Compound & Space group & System & Theory & Remark & Result & observed \\
\hline
orthorhombic scandium tantalate (ScTaO$_{4}$) & #65 & same cell size and shape as AlTaO$_{4}$ & DFT-r2SCAN & doubtful & mean electron mass 0.73 m_e & - \\
cubic SnGeO$_{4}$ & #216 & - & DFT-r2SCAN & - & density 2.878 g/cm³; mean distance to the nearest neighbour 1.754 Å; lattice constant a 8.384 Å; mean distance from the Sn site to its 4 nearest neighbours 1.908 Å & - \\
tetragonal MgZn$_{2}$O$_{3}$ & #119 & - & vdW-DF-C09 & without LO-TO splitting & top optical phonon 599 cm-1 & - \\
orthorhombic TiW$_{3}$N$_{2}$ & #44 & - & BLYP & doubtful: it includes the strain energy of another functional's geometry & energy of formation -0.39 eV/atom & - \\
tetragonal Mn$_{6}$IrPtN$_{2}$ & #123 & - & PET-OMat-S (machine-learned potential) & - & lowest optical phonon at the zone centre (negative if imaginary) 72.27 cm⁻¹ & - \\
rhombohedral Hf$_{2}$Ta$_{3}$C$_{5}$ & #166 & at 3 GPa & DFT-r2SCAN & - & density of states within about 0.2 eV of the Fermi level 0.236 states/eV per atom & - \\
tetragonal La$_{6}$CdInC$_{2}$ & #123 & - & AM05 & - & volume 27.9 Å³/atom & - \\
tetragonal Ga1 Ge1 In1 Se4 & I-4m2, #119 & - & DFT-PBE & doubtful: it includes the strain energy of another functional's geometry & energy of formation -0.25 eV/atom & - \\
trigonal InAu$_{2}$Sb$_{3}$ & #156 & - & PET-OMAD-S (machine-learned potential) & - & bulk modulus 57 GPa & - \\
trigonal Co1 F6 Ga1 Li1 & P321, #150 & - & DFT-r2SCAN & - & net moment 0.33 μB/atom & - \\
rhombohedral CdInGaO$_{4}$ & #160 & - & DFT-PBEsol & - & mean electron mass 0.15 m_e & - \\
cubic MgTaO$_{3}$ & #221 & - & DFT-PBEsol & - & bulk modulus 208 GPa & - \\
rhombohedral AgCu$_{2}$Sn & #160 & at 8 GPa & DFT-r2SCAN & - & density of states within about 0.2 eV of the Fermi level 0.201 states/eV per atom & - \\
triclinic HfSi$_{2}$GeO$_{8}$ & #2 & at 12 GPa & DFT-r2SCAN & - & volume 8.9 Å³/atom & - \\
thallium gallium telluride (TlGaTe$_{2}$) & - & atomically thin sheet & PBE+D3 & without LO-TO splitting & top optical phonon 201 cm-1 & - \\
tetragonal La$_{2}$Sb & #139 & - & PET-OMAD-S (machine-learned potential) & - & elastic constant C11 56.89 GPa; elastic constant C12 42.04 GPa; elastic constant C13 43.99 GPa; elastic constant C33 88.65 GPa; elastic constant C44 -12.97 GPa & - \\
tetragonal Sr$_{2}$ZrHfO$_{6}$ & #99 & - & DFT-PBEsol & - & energy relative to the Amm2 structure -0.31 meV/atom & - \\
TiSnS4 & - & sheet & RPBE & - & ionization energy 6.33 eV & - \\
orthorhombic SrZrGaSb & #38 & - & SevenNet-0 (machine-learned potential) & doubtful: it relaxed to a cell whose proportions differ from the given one's by over 8% & lowest optical phonon at the zone centre (negative if imaginary) 65.54 cm⁻¹ & - \\
stishovite (SiO2) & P42/mnm & +2.4% uniaxial strain along [110] & DFT-PBE & - & lattice constant a 4.290 Å; lattice constant c 2.676 Å; density 4.051 g/cm³; mean distance to the nearest neighbour 1.772 Å; shortest distance from O to its first shell of neighbours 1.766 Å; longest distance from O to its first shell of neighbours 1.894 Å & unstrained SiO2 (stishovite, P42/mnm): a = 4.178 Å (296 K, X-ray diffraction), density = 4.291 g/cm³ (296 K, X-ray diffraction) \\
trigonal BeMg$_{2}$S$_{2}$Se & #156 & - & MACE-MPA-0 (machine-learned potential) & - & shear modulus (Hill average) 14.84 GPa; Young's modulus (Hill average) 40.84 GPa; elastic constant C11 74.46 GPa; elastic constant C12 44.89 GPa; elastic constant C13 36.78 GPa; elastic constant C33 115.8 GPa & - \\
tetragonal CuBi$_{2}$TiO$_{6}$ & #99 & - & PBE+D3(BJ) & - & net moment 0.10 μB/atom & - \\
monoclinic WGeSi$_{2}$O$_{8}$ & #12 & +1% uniaxial deformation along [010] & DFT-PBEsol & - & volume 9.2 Å³/atom & - \\
Pd$_{5}$AlI$_{2}$ & - & atomically thin sheet, uniaxial strain of -1.5% in the sheet plane, transverse to the shortest primitive vector & DFT-PBEsol & - & work function 4.32 eV & - \\
rhombohedral Ta$_{3}$Nb$_{2}$C$_{5}$ & #166 & - & DFT-r2SCAN & - & calculated band gap 0.00 eV & - \\
cubic Cs$_{2}$TlFeF$_{6}$ & #225 & - & DFT-PBE & - & largest spin moment on one atom 4.297 μB & - \\
trigonal CoNiIn & #156 & same cell size and shape as CoNiGe & vdW-DF & - & calculated band gap 0.00 eV & - \\
monoclinic MgZn$_{7}$O$_{8}$ & #6 & - & HSE06@PBE & - & calculated band gap 2.82 eV & - \\
Ba2YGaTe5 & Cmc21 & - & DFT (LDA) & - & longest distance from Ga to its first shell of neighbours 2.703 Å & - \\
willemite-II silicon nitride & - & +1.5% uniaxial deformation along [001] & DFT-PBE & - & volume 9.8 Å³/atom & unstrained Si3N4 (P63/m): volume = 10.39 Å³/atom (200 K, diffraction) \\
monoclinic Ta$_{3}$NbO$_{10}$ & #6 & applied [100]–[001] shear of +4.5% & LAK & - & calculated smallest direct gap 3.241 eV & - \\
trigonal ReNbTe$_{4}$ & #156 & - & DFT (LDA) & - & calculated band gap 0.00 eV & - \\